Calculated properties

| compound | symmetry | system | theory | remark | result | measured |
|---|---|---|---|---|---|---|
| GeSi₉ | I4̄m2, #119 | - | PBEsol | - | lattice constant a 3.862 Å; lattice constant c 27.22 Å | - |
| monoclinic niobium ditelluride | - | - | r²SCAN | - | density of states within about 0.4 eV of the Fermi level 0.375 states/eV per atom | - |
| delta-Pd₂Al₃ | - | neutral interstitial boron atom (Bᵢ), supercell of 30 atoms, under aluminum-rich conditions | PET-MAD-S 1.6 (machine-learned potential) | - | defect formation energy 2.34 eV | - |
| Mg2STe | P3m1 | neutral Mg vacancy (next to 1 S and 3 Te), 36-atom cell | r²SCAN | - | mean outward shift of the defect site's first shell of neighbours -0.216 Å; largest shift of a host atom 0.323 Å | - |
| Ga₃PAs₂(100) surface | Imm2, #44 | 7.9-Å-thick slab | PBEsol | - | ionization energy 5.08 eV | - |
| MgCd2Hg3S6 | Cm | - | HSE06@PBE | - | computed band gap 1.32 eV | - |
| SnCd₂F₆(100) surface | I4/mmm, #139 | 7.9-Å-thick slab | optB88-vdW | - | electron affinity 4.58 eV | - |
| K₄ZnP₂(112̄0) surface | R3̄m, #166 | 11.3-Å-thick slab | HSE06@PBE | - | computed band gap 1.15 eV | - |
| InTaS₂Se₂ | Pm, #6 | 2D form, thickness 1 layer | r2SCAN+rVV10 | - | computed smallest direct gap 0.482 eV | - |
| Sc₃SbTe₆ | - | 2D form | HSEsol | doubtful: it includes the strain energy of another functional's geometry | energy of mixing from Sc2Te3 and Sb2Te3 as such sheets -9.678 meV/atom | - |
| In₃Al₂As₂P₃ | Cm, #8 | - | PBE | - | mean distance from As to its 4 nearest neighbours 2.571 Å; mean distance from P to its 4 nearest neighbours 2.520 Å | - |
| CuPt-ordered InGaAs2 | R3m | neutral As-on-In antisite, 28-atom cell, from the pure elements | r²SCAN | - | defect formation energy 1.95 eV | - |
| WTi3O8 | Cmmm | neutral O vacancy (site 2 of 3), 24-atom cell | PBE | - | mean outward shift of the defect site's first shell of neighbours 0.204 Å; largest shift of a host atom 0.224 Å | - |
| yttrium oxide (Y₂O₃) | R3̄c, #167 | (0001)-oriented surface, 14.9-Å-thick slab | HSE06@PBE | - | computed smallest direct gap 3.840 eV | bulk Y2O3 (Ia-3): band gap 5.6 eV (approximate value) |
| MgCdSe₂ | P3m1, #156 | - | HSE06@PBE | - | computed smallest direct gap 2.109 eV | - |
| Fe2P | P-62m | Ni substituting for Fe (15-fold site), 8.33% Ni | PBEsol | - | density of states within about 0.4 eV of the Fermi level 0.902 states/eV per atom; spin polarisation near the Fermi level -39.22 %; net spin moment of the cell 15.15 μB; largest spin moment on one atom 2.143 μB | - |
| tetragonal CaTiO3 | I4/mcm | - | rigid-ion Morse (force field) | - | volume 11.3 Å³/atom | volume 11.76 Å³/atom (298 K, diffraction) |
| Ga₆P₅As | Pmm2, #25 | neutral phosphorus vacancy (V(P)) (site 1 of 3), 24-atom supercell | MS2 | doubtful | net spin moment of the cell 0.389 μB; largest spin moment on one atom 0.042 μB | - |
| MnP-type nickel germanide(100) surface | - | 13.3-Å-thick slab | LDA | - | work function 4.88 eV | - |
| CsKGe₂I₆ | R3m, #160 | - | rSCAN | - | hole mass (harmonic mean over directions) 0.194 m_e | - |
| Cd₂SeTe | P4̄m2, #115 | antimony-for-tellurium substitution (Sb(Te)), 25% Sb substitution | PBEsol | - | lattice constant a 4.364 Å; lattice constant c 6.510 Å; mean distance from the doped site to its 4 nearest neighbours 2.749 Å; change in volume per atom -0.491 % | - |
| N-melilite La₂Si₃N₄O₃(100) surface | - | 7.8-Å-thick slab | PBEsol | - | electron affinity 2.18 eV | - |
| Au | Fm-3m | (111) surface, 9.5 Å film | r²SCAN | - | density of states within about 0.2 eV of the Fermi level 0.295 states/eV per atom | - |
| In₂GaAlO₆ | P6̄m2, #187 | zinc-for-aluminum substitution (Zn(Al)), site fraction 1/4 | MACE-MPA-0 (machine-learned potential) | - | substitution energy 4.47 eV | - |